First-principles data

- GaNi4FeMnSi (space group P4mm, no. 99), 2/2 superlattice: DFT (r2SCAN) (remark: doubtful: it relaxed to a cell whose proportions differ from the given one's by over 8%) atomic volume 11.5 A^3/atom
- ZnTi2N MAX phase: PET-OMAD-S (machine-learned potential) atomic volume 12.7 A^3/atom
- Sc2LiNaS4 (space group P3m1, no. 156), 3/3 superlattice: DFT (r2SCAN) atomic volume 19.3 A^3/atom
- BaS3 (space group Aea2): DFT (PBEsol) atomic volume 27.3 A^3/atom [experiment: BaS3 (P21212): volume 24.16 Å³/atom (diffraction)]
- Mg2PbSnSe2Te2 (space group P3m1, no. 156), 1/1 superlattice: DFT (r2SCAN) atomic volume 32.1 A^3/atom
- AlCu2B2 (space group Cmmm, no. 65): PET-OMat-S (machine-learned potential) atomic volume 10.6 A^3/atom
- TiScGe (space group P4/nmm, no. 129): DFT (r2SCAN) atomic volume 18.6 A^3/atom
- Hf2Zr2RuRh3 (space group Amm2), 1 + 1 superlattice: r2SCAN+D3(BJ) atomic volume 17.4 A^3/atom
- cubic zinc monosulfide: DFT (PBEsol) atomic volume 19.2 A^3/atom [experiment: volume 20.51 Å³/atom (diffraction)]
- Sc3Pt2 (space group P-3m1): r2SCAN+SOC atomic volume 20.2 A^3/atom
- GaNi2SiGe2 (space group P1, no. 1): DFT (r2SCAN) atomic volume 14.0 A^3/atom
- cubic BaZrO3 (space group Pm-3m): DFT (PBEsol) atomic volume 14.7 A^3/atom [experiment: volume 14.73 Å³/atom (diffraction)]
- InAlCu2V2 (space group P4mm, no. 99), 1/1 superlattice: PET-OMat-S (machine-learned potential) atomic volume 14.6 A^3/atom
- Co4NbTi (space group F-43m, no. 216), 1/1 superlattice: DFT (r2SCAN) atomic volume 12.6 A^3/atom
- AlMgZn2Y4 (space group P4/mmm, no. 123), 1/1 superlattice: DFT (PBEsol) atomic volume 23.2 A^3/atom
- Ir2CaSrO6 (space group Amm2, no. 38), 1/1 superlattice: DFT (r2SCAN) atomic volume 11.7 A^3/atom